DFT results

Within GLLB-SC, hexagonal O2 Si1 in P6_222 (+1.6% isotropic strain within the (10-10) plane) is found to have a computed E_g (direct) of 9.552 eV. As measured, unstrained O2 Si1 (P42/mnm) has an optical gap of 8.75 eV (single crystal, 290 K, optical absorption threshold).

TaNbO5 in I4mm was studied in AM05, where its computed E_g (direct) equals 1.139 eV.

Within HSE06, an atomically thin sheet of O1 Sn1 is found to have an E_vac − E_CBM of 2.95 eV.

An atomically thin sheet of F12 Mn1 Sb2 (+1.5% in-plane uniaxial strain perpendicular to the shortest lattice vector) was studied in r2SCAN, where its largest single-site spin moment (m_max) equals 4.261 μ_B, its E_strain equals 0.354 meV per atom and its uniaxial stress as force per unit width (positive for tension) equals 0.452 N/m.

cubic Ag3 Sb1 in Pm-3m was studied in PBE, where its atomic volume equals 19.8 Å^3/atom. Measurements on Ag3 Sb1 (Pmm2) find a volume of 18.93 Å³/atom (diffraction).

Within PBE, MnFeAs in P4/nmm (+1% biaxial strain in the (001) plane) is found to have a net magnetization of 0.00 μB per atom.

trigonal C1 Hg1 S1 Si1 in P3m1 was studied in MACE-MPA-0 (machine-learned potential) (remark: doubtful: it relaxed to a cell whose proportions differ from the given one's by over 8%), where its lowest ω_opt(Γ) (< 0 if imaginary) equals 41.94 1/cm.

orthorhombic Ba1 K2 Si4 in Ima2 (+1.5% isotropic strain within the (001) plane) was studied in PBE, where its cell length a equals 10.19 Å, its b lattice parameter equals 19.48 Å, its c-axis lattice parameter equals 8.865 Å, its crystallographic density D_x equals 2.475 g cm⁻³, its average nearest-neighbor distance equals 2.815 Å and its smallest first-neighbour distance of silicon equals 2.409 Å.

Within HSE06, rhombohedral ordered In0.75Ga0.25P in R3m is found to have a computed E_g (direct) of 1.179 eV. In experiments on In0.75Ga0.25P (P63mc), the band gap is 1.6 eV (nanostructure, 10 K, photoluminescence assigned to band-to-band emission).

cubic Hf1 Mo1 O6 Pb1 in F-43m (lattice parameters set to BaHfMoO6 values) was studied in PBE, where its lowest ω_opt(Γ) (< 0 if imaginary) equals -102.5 1/cm and its average high-frequency dielectric constant equals 7.192.

hexagonal Bi1 Cu1 in P6_3/mmc was studied in r2SCAN, where its atomic volume equals 21.3 Å^3/atom.

tetragonal ordered PbZr0.5Ti0.5O3 in I4mm (-2.4% equibiaxial strain in (001), other strain components zero) was studied in PET-MAD-S 1.6 (machine-learned potential), where its E_strain equals 17.89 meV per atom and its avg. in-plane stress (+ = tension) equals -9.331 GPa.